Calculated properties

L12 In3Sc | r²SCAN | volume per atom 22.7 Å^3/atom; vs experiment: volume = 22.18 Å³/atom (diffraction)
AlO3Sc perovskite in Pnma, orthorhombic, +2.4% biaxial strain in the (001) plane | PET-MAD-S 1.6 (machine-learned potential) | volume per atom 9.6 Å^3/atom; vs experiment: unstrained AlO3Sc (Pnma): volume = 9.30 Å³/atom (293 K, diffraction)
B1-MoN in Fm-3m | optB88-vdW | volume per atom 10.4 Å^3/atom; vs experiment: MoN (P63mc): volume = 10.01 Å³/atom (diffraction)
Be3MgO4 in P3m1, trigonal | r²SCAN | volume per atom 8.1 Å^3/atom
cubic O3SnSr, at 8 GPa | rigid-ion Morse (force field) | volume per atom 12.9 Å^3/atom; vs experiment: O3SnSr (Pnma) at ambient pressure: volume = 13.13 Å³/atom (diffraction)
Sr2HfZrO6 in P4/mmm | PBE+U | volume per atom 14.4 Å^3/atom
GaIn3S2Se2 in P3m1, trigonal, +1.5% biaxial strain in the (0001) plane | PET-OMat-S+D3(BJ) (machine-learned potential) | volume per atom 27.2 Å^3/atom
LiZnSb in P4/nmm, +1.5% biaxial strain in the (100) plane | r²SCAN | volume per atom 21.4 Å^3/atom
HfS4Zr in P-3m1, trigonal, +4.5% biaxial strain in the (0001) plane | DFT-LDA | volume per atom 22.4 Å^3/atom
TiV2 in Fd-3m, cubic, +1.5% uniaxial strain along [111] | MEAM (force field) | volume per atom 15.0 Å^3/atom
SSeZn2 in P3m1, trigonal, +1% biaxial strain in the (0001) plane | GGA-PBEsol | volume per atom 21.1 Å^3/atom
Cs2Cu2Se4Ti in P42/mcm, tetragonal, at 1.5 GPa | CHGNet 0.3.0 (machine-learned potential) | volume per atom 26.7 Å^3/atom; vs experiment: Cs2Cu2Se4Ti (P42/mcm) at ambient pressure: volume = 27.08 Å³/atom (153 K, diffraction)